Computed values

CsGdZnSe3 (Cmcm) by PBE+U => mean atomic volume 32 Å³ per atom; vs experiment: volume 30.14 Å³/atom (153 K, diffraction)
SnSiO4 (P-3m1) by PBE+U => conduction-band effective mass 0.46 mₑ
Gd2O2Se (P-3m1), +1.5% uniaxial strain along [0001] by WC => max. atomic spin moment m_s 6.892 μB
ordered IrGe0.25Si0.75 (#146) by PET-OMat-S (machine-learned potential) => mean atomic volume 14 Å³ per atom